| Crystal | Symmetry | Theory | Shear modulus [GPa] | E-modulus [GPa] | ν | Crystallographic density D_x [g/cc] | K [GPa] | A^U | experimental value |
|---|---|---|---|---|---|---|---|---|---|
| BaCo4InO7 | P1 | r2SCAN+U | 39.4 | 108 | 0.36 | 5.84 | 131 | 0.15 | - |
| Nb7BaO9 | P4/mmm | r2SCAN | 131 | 327 | 0.25 | 7.04 | 214 | 0.34 | - |
| PtY4PS2 | P2/m | r2SCAN | 45.4 | 116 | 0.28 | 5.94 | 86.1 | 0.70 | - |
| Ga2ZnTe2Se2 | C2 | r2SCAN+rVV10 | 24.9 | 62.4 | 0.25 | 5.43 | 41.8 | 0.88 | - |
| NiGdGe2 | Cmcm | r2SCAN | 49.4 | 129 | 0.30 | 8.41 | 107 | 0.31 | - |
| CuPt6Fe | P4/mmm | r2SCAN | 85.3 | 229 | 0.34 | 18.4 | 247 | 0.33 | - |
| titanium diantimonide | I4/mcm | r2SCAN | 55.3 | 139 | 0.26 | 7.44 | 93.7 | 0.34 | bulk modulus 91 GPa (CuAl2-type, resonant ultrasound spectroscopy) |
| ordered Sr0.8Ca0.2F2 | I4/m | r2SCAN | 36.2 | 93.8 | 0.30 | 4.12 | 76.8 | 0.10 | - |